Simulation summary

| Formula | Symmetry | System | Theory | Remark | Result | measured |
|---|---|---|---|---|---|---|
| Ta3NbO10 | Pm | - | PBEsol | - | density ρ 5.435 g/cm³; mean distance to the closest neighbouring atom 1.860 angstrom; cell length a 5.690 angstrom; unit cell dimension b 3.566 angstrom; cell parameter along the c axis 11.98 angstrom; conventional-cell β 90.03 degrees | - |
| Al5As4Sb(11-20) surface | R3m | 8.2 Å slab | revPBE+D3(BJ) | - | ionisation energy 5.17 eV | - |
| zincblende tantalum(IV) carbide(110) surface | - | 15.3 Å slab | LDA | - | WF 4.39 eV | TaC (Fm-3m): work function 4.38 eV |
| RuPt2RhNi2 | C2 | - | SevenNet-0 (machine-learned potential) | - | average volume per atom 13.6 A^3/atom | - |
| defect stannite zinc indium selenide(101) surface | - | 5.1 Å slab | PBE+D3 | - | ionisation energy 6.18 eV | - |
| Hf3Zr2N5 | R-3m | V(Zr)^{0} defect, 30-site supercell, all Δμ = 0 relative to the elemental phases | PBEsol | - | formation enthalpy 2.96 eV | - |
| Li3NbTe4 | P-43m | - | PBE | - | max. Γ phonon freq. (computed cell) 361.0 cm⁻¹; Poisson's ratio ν_H in the Hill approximation 0.265 | - |
| RbKAl2F8 | Cmmm | Ge(Al) defect, 1-in-4 replacement | PBEsol | - | cell length a 7.340 angstrom; unit cell dimension b 7.343 angstrom; cell parameter along the c axis 6.284 angstrom; mean dopant–neighbour distance over the 6 closest atoms 1.969 angstrom; ΔV/V (per-atom volumes) 4.705 % | - |
| Cd2Zn4S5Se | P3m1 | Ag substituting for Cd (next to 1 S and 3 Se), 1 in 6 | PBEsol | - | cell length a 3.868 angstrom; cell parameter along the c axis 19.60 angstrom; mean dopant–neighbour distance over the 4 closest atoms 2.509 angstrom; ΔV/V (per-atom volumes) -0.996 % | - |
| Sc5AlN6 | C2/m | In(Sc) defect (site 1 of 3), 1-in-10 replacement | r2SCAN | - | calculated largest eigenvalue gap in the neighborhood of the Fermi level 0.981 eV; calculated highest occupied to lowest unoccupied eigenvalue gap 0.981 eV | - |
| LaYAl2O6 | R32 | Bi substituting for Y, 1 in 4 | LDA | doubtful: it includes the strain energy of another functional's geometry | ΔE_sub 6.95 eV | - |
| ZrTi2N3(10-10) surface | P-3m1 | 8.0 Å slab | r2SCAN | - | WF 4.02 eV | - |